Zn₃TeS₂ (Cc, #9) / r2SCAN / electron effective mass: 0.17 mₑ
Ag₂HgGeSeS₃ (010) (Cm, #8) / RPBE (remark: relaxed again to a volume 11% larger than its try's) / RPBE ΔE_ads(*H): 0.44 eV
Pb15Zr16VO48 (P1) / r2SCAN / rigidity modulus: 58 GPa / elastic modulus: 148 GPa
Ti₃PdO (101) (I4/mcm, #140) / r2SCAN / E_surf: 1.99 J m-2
Ba₄CaCrSi₈B₄O₂₈ (010) (Fmm2, #42) / r2SCAN (remark: perhaps lowered by a distortion) / E_surf: 1.19 J m-2
BaPt₂SnBi (P2₁/m, #11) / r2SCAN / bulk modulus: 85 GPa
CaPdF₄ (I4/mcm, #140) / r2SCAN+rVV10 / rigidity modulus: 35 GPa / elastic modulus: 94 GPa
FeCoP (Pnma), (210) surface / r2SCAN / r²SCAN adsorption energy of H: -0.65 eV / r²SCAN adsorption energy of N: -0.05 eV / r2SCAN adsorption energy of H relative to that of N: -0.60 eV
MgIn (P4/mmm, #123), face: (1 0 1) / r2SCAN / γ_(101) for the most stable termination: 0.51 J m-2 / work function of the most stable (101) termination: 3.83 eV
Co5Ni (P-62m) / r2SCAN+rVV10 / net magnetic moment μ: 1.58 Bohr magnetons per atom
MnAl₆Si₂ (P-62m, #189) / r2SCAN / volume: 15.4 Å³/atom
VB (Fm-3m) / r2SCAN / volume: 9.7 Å³/atom; vs experimental value: VB (Cmcm): volume = 9.16 Å³/atom (295 K, diffraction)
Sc₃₀Ge₄₀N (Amm2, #38), ISPIN = 1 / r2SCAN / calculated band gap: 0.00 eV
Na2Ti2Si2O9 (Pbcn) / r2SCAN / calculated band gap: 3.83 eV
LiGaGe (P6₃mc, #186) / r2SCAN / volume: 17.1 Å³/atom; vs experimental value: volume = 17.07 Å³/atom (diffraction)
KGe₃P₃ (Pmc2₁, #26) / r2SCAN / net magnetic moment μ: 0.00 Bohr magnetons per atom
SrMg2Ga2N4 (Cm) / the study of doping limits (r2SCAN, against HSE06's band edges) / n-type dopability limit below the conduction-band minimum (CBM): 0.99 eV / p-type dopability limit above the valence band edge: 1.45 eV
BaInP (Pnma, #62) / r2SCAN / volume: 30.5 Å³/atom
maricite NaFePO₄ / HSE06 / calculated direct band gap: 4.08 eV
HfTa₃Si₂ (Fmm2, #42) / r2SCAN / rigidity modulus: 130 GPa / elastic modulus: 323 GPa
CoBe₃ (100) (P4/mmm, #123) / r2SCAN / E_surf: 2.48 J m-2
Sr₂Cd₂P₃ (C2/m, #12) / r2SCAN / E_f: -0.89 eV atom⁻¹
Ba₂CoZr₃F₂₀ (P1, #1) / r2SCAN (remark: the magnetic order is undecided) / net magnetic moment μ: 0.19 Bohr magnetons per atom
SrAu2Ga (Pnma), compare: mixture / PBEsol against the same mixture relaxed again / PBEsol energy relative to the mixture of competing phases: 16 meV/atom
BiAsS₃ (100) (Pna2₁, #33) / r2SCAN / IP: 5.31 eV
Mg₄Ti₅TaO₁₆ (P1, #1) / r2SCAN / rigidity modulus: 66 GPa / elastic modulus: 169 GPa
Sr₃Ta₂O₈ (I4₁/a, #88) / HSE06 / volume: 14.5 Å³/atom
Ba₂Mg₃F₁₀ (100) (C2/m, #12) / r2SCAN / IP: 8.06 eV
Sc₂N (10-14) (R-3m, #166) / r2SCAN / E_surf: 1.31 J m-2
rock-salt InN (Fm-3m, #225) / r2SCAN / ρ_calc: 8.48 g/cm³ / energy of cohesion: 3.52 eV atom⁻¹; vs experimental value: InN (P63mc): density = 6.81 g/cm³ (298 K); InN (wurtzite, P63mc): cohesive energy = 175 kcal/mol
chalcopyrite CuAlSe₂ (I-42d, #122) / a fit to the RPA's screening (on r2SCAN's bands) / range-separation parameter: 1.22 Å⁻¹
Ca₂PN₃ (Cmce, #64), gap: HSE06, wavelength: 589, thickness: 500 / r2SCAN with independent particles and HSE06's gap, where absorption reaches 1 per μm (remark: by direct transitions alone, 0.23 eV above the indirect gap) / photon energy at which the absorption coefficient reaches 1 μm⁻¹: 4.13 eV